| formula | space group | system | experiment | functional | remark | result |
|---|---|---|---|---|---|---|
| HfIrCu | Cmcm | +0.8% biaxial strain in the (010) plane | - | hybrid DFT (HSE06) | without LO-TO splitting | maximum zone-center phonon frequency (no LO-TO splitting) 224 cm⁻¹ |
| GaTl2Zr | I4/mmm, #139 | - | - | DFT (r2SCAN) | - | lowest optical-branch frequency at the BZ center (negative for an imaginary mode) 42.97 cm⁻¹ |
| NiPtSi2 | Pmn2_1, #31 | - | - | hybrid DFT (HSE06) | doubtful: it includes the strain energy of another functional's geometry | E_f -0.65 eV per atom |
| Rh7Ti | Fm-3m, #225 | +1% (001) biaxial strain | - | PET-MAD-S 1.6 (machine-learned potential) | without LO-TO splitting | maximum zone-center phonon frequency (no LO-TO splitting) 247 cm⁻¹ |
| Be2Hg2MgS6Zn | Cm, #8 | - | - | r²SCAN50 | - | theoretical band gap 5.00 eV |
| KRuF6 (potassium hexafluororuthenate(V)) | R-3, #148 | - | - | DFT-PBEsol | - | E_f -2.14 eV per atom |
| CaZrIr2 | P4/mmm | - | - | DFT-PBEsol | - | lowest optical-branch frequency at the BZ center (negative for an imaginary mode) 88.25 cm⁻¹; phonon contribution to the basal-plane electrical resistivity at 300 K 5.081 μΩ-cm; phonon-limited resistivity along the c axis at 300 K 3.997 μΩ-cm; λ 0.106; electron mean free path λ (300 K) 35.55 nm |
| CdPt3 | Pm-3m, #221 | - | - | DFT (r2SCAN) | doubtful | mean carrier speed at the Fermi energy 4.201 10⁵ m/s |
| Ga3PtRh2Sc3 | P-62m, #189 | - | - | PET-OMAD-S (machine-learned potential) | - | C44 54.02 GPa; Poisson's ratio from the Hill-averaged bulk and shear moduli 0.363; vL (polycrystal) 4.631 km s⁻¹; polycrystalline transverse sound velocity 2.149 km s⁻¹; Debye temperature (elastic) 282.8 K |
| MgAl2O4 (magnesium aluminium oxide) | R3m, #160 | - | MgAl2O4 (cubic spinel, Fd-3m): highest zone-centre phonon 768 cm⁻¹ (single crystal, confocal Raman) | DFT (r2SCAN) | without LO-TO splitting | maximum zone-center phonon frequency (no LO-TO splitting) 784 cm⁻¹ |
| Ni3B | R-3c | on the lattice of Ni3C | - | SevenNet-l3i5 (machine-learned potential) | - | lowest optical-branch frequency at the BZ center (negative for an imaginary mode) 114.2 cm⁻¹ |
| Al4In3P7 | R3m, #160 | uniaxially strained by +2.4% along [1-100] | - | DFT (r2SCAN) | - | theoretical minimum direct band gap 2.052 eV |
| C2Ca3SeSi | Cmmm, #65 | - | - | DFT (r2SCAN) | - | avg. NN distance (Si) 1.709 angstrom |
| NbRu3Ta2Ti3V3 | Cmm2, #35 | - | - | PET-OMat-S (machine-learned potential) | - | mean atomic volume 15.4 Å³/atom |
| CdGaSbSe | R3m, #160 | -2% (0001) biaxial strain | - | MS-PBEl | - | mean atomic volume 28.5 Å³/atom |
| CaScTaIr2 | I-4m2 | - | - | hybrid DFT (HSE06) | - | electronic DOS in a window of about ±0.2 eV centered on the Fermi energy 0.527 states/eV per atom |